Calculated properties

LDA (VWN) gives Hf3GeO (Cmcm) a calculated bandgap energy of 0.00 eV.

HSE06 hybrid DFT gives Co11Hf9 (I4/m) a calculated bandgap energy of 0.00 eV.

DFT-LDA predicts that Co2WAl2 (I4/mmm) has a calculated bandgap energy of 0.00 eV.

AM05 predicts that In2Cu2Rh4BC (I4/mmm) has a calculated bandgap energy of 0.00 eV.

HSE06 hybrid DFT predicts that PtV3N (Pm-3m) has a calculated bandgap energy of 0.00 eV.

DFT (PBEsol) gives ScLa2Te (R-3m) a calculated bandgap energy of 0.00 eV.

HSE06 hybrid DFT predicts that gamma-TiCu (P4/nmm) (+0.75% shear strain between [110] and [001]) has a calculated bandgap energy of 0.00 eV.

vdW-DF predicts that W3S2Te4 (P3m1) has a calculated bandgap energy of 0.00 eV.

When Mg2SiO4 (forsterite, Pnma) is measured, the band gap is 8.8 eV. DFT (PBEsol) gives wadsleyite (Mg2SiO4) (Imma) a calculated bandgap energy of 4.59 eV.

HSE06 hybrid DFT gives CrMoFe2As4 (Pm) a calculated bandgap energy of 0.00 eV.

HSE12s predicts that BiIn2NiPd (P3m1) (under biaxial strain of +2.25% in the (10-10) plane) has a calculated bandgap energy of 0.00 eV.

HSE12s+SOC predicts that In7Te (Fm-3m) (+0.8% uniaxial strain along [111]) has a calculated bandgap energy of 0.00 eV.

HSE06+D3 gives CIF3 (Cmc21) (-0.75% biaxial strain in the (010) plane) a calculated bandgap energy of 4.69 eV.

HSE06 hybrid DFT predicts that Ni5In3 (Cmmm) (+1.6% biaxial strain in the (010) plane, other dimensions held) has a calculated bandgap energy of 0.00 eV.

HSEsol predicts that Ni2PtCo5 (I4/mmm) has a calculated bandgap energy of 0.00 eV.

r²SCAN+rVV10 predicts that Al5GaSbAs5 (Pmm2) (+3% [100]/[010] shear strain) has a calculated bandgap energy of 1.25 eV.

When Pd2BaAs2 (I4/mmm) at ambient pressure is measured, the band gap is 0 eV (a metal, no gap). HSE12s predicts that ThCr2Si2-type Pd2BaAs2 (pressure: 4.5 GPa) has a calculated bandgap energy of 0.00 eV.

vdW-DF predicts that Ag2MgGeSe4 (Aem2) has a calculated bandgap energy of 0.00 eV.

HSE06 hybrid DFT predicts that MoW3O12 (I4mm) (under biaxial strain of -1% in the (110) plane) has a calculated bandgap energy of 1.47 eV.

HSE06 hybrid DFT predicts that PNbO4 (C2/c) has a calculated bandgap energy of 3.37 eV.

PBEsol+SOC predicts that FePb (P6/mmm) (spins up-up-down) has a calculated bandgap energy of 0.00 eV.

DFT (PBEsol) predicts that NbVO4 (P21/m) has a calculated bandgap energy of 0.00 eV.

HSE06 hybrid DFT predicts that Hg5S2SeTe2 (C2/m) (in the Sn5S2SeTe2 lattice) has a calculated bandgap energy of 0.00 eV.

HSE06 hybrid DFT predicts that Bi5Cu4Y2 (I4/mmm) has a calculated bandgap energy of 0.00 eV.

r²SCAN+D3(BJ) gives C4H6O2Te2 (P-1) a calculated bandgap energy of 1.24 eV.

HSE06 hybrid DFT gives MnNi7 (Im-3m) a calculated bandgap energy of 0.00 eV.

HSE06 hybrid DFT gives Pb3Mg2Se3S2 (Imm2) (+1.5% strain along [100], no Poisson relaxation) a calculated bandgap energy of 1.25 eV.

SCAN0 gives WSc6O12 (R-3) (+2% strain along [1-100], no Poisson relaxation) a calculated bandgap energy of 5.71 eV.

HSE06+D3 gives C2N2S (Cmce) a calculated bandgap energy of 5.20 eV.

HSE03+SOC predicts that SrAuAs (P-6m2) (+2.4% biaxial strain in the (0001) plane) has a calculated bandgap energy of 0.00 eV.

r²SCAN+D3(BJ) predicts that TaPtS2Se2 (Cm) has a calculated bandgap energy of 0.00 eV.

B3PW91 gives YKCs2Br6 (Fm-3m) (under biaxial strain of +1.2% in the (001) plane) a calculated bandgap energy of 5.86 eV.